Computed values

Task: estimate the r²SCAN+rVV10 result for CsCu₂I₃ (Cmcm, orthorhombic).
Answer: volume per atom 34 Å3/atom
In the lab, it shows a volume of 34.94 Å³/atom (diffraction).

Task: estimate the r2SCAN result for Sr₂(CN₂)Cl₂ (C2/m, monoclinic).
Answer: volume per atom 21 Å3/atom
As measured, Sr2(CN2)Cl2 (C2/m) has a volume of 20.98 Å³/atom (diffraction).

Q: What does r2SCAN give for rhombohedral lanthanum oxyfluoride?
A: The volume per atom is 16 Å3/atom.
In experiments on LaOF (R-3m), the volume is 15.96 Å³/atom (diffraction).

Q: What does r²SCAN+rVV10 give for FeVSe₂ (P-4m2, tetragonal)?
A: The volume per atom is 21 Å3/atom.

Task: estimate the r2SCAN result for SrSn2F6 (C2/c).
Answer: volume per atom 17 Å3/atom

Task: estimate the r2SCAN result for double perovskite Sr₂InTaO₆.
Answer: volume per atom 13 Å3/atom
In experiments on it, the volume is 13.35 Å³/atom (diffraction).

Task: estimate the r²SCAN+rVV10 result for Rb2SiS3 (C2/m).
Answer: volume per atom 29 Å3/atom
Experiment gives it a volume of 29.48 Å³/atom (296 K, diffraction).

Task: estimate the r²SCAN+rVV10 result for As₂SeS₂ (P2₁/c, monoclinic).
Answer: volume per atom 24 Å3/atom

Q: What does r²SCAN+U give for Ba₄MnRuO₈ (Cmmm, orthorhombic)?
A: The volume per atom is 15 Å3/atom.

Q: What does r2SCAN give for Sr2HoRuO6 (P21/c)?
A: The volume per atom is 14 Å3/atom.
Experiment gives Sr2HoRuO6 (P21/c) a volume of 13.62 Å³/atom (diffraction).

Q: What does r2SCAN give for Sr6GaN5 (P63/mcm)?
A: The volume per atom is 21 Å3/atom.
When it is measured, the volume is 20.85 Å³/atom (173 K, diffraction).

Task: estimate the r2SCAN result for K₂Se₂O₇ (C2/c, monoclinic).
Answer: volume per atom 16 Å3/atom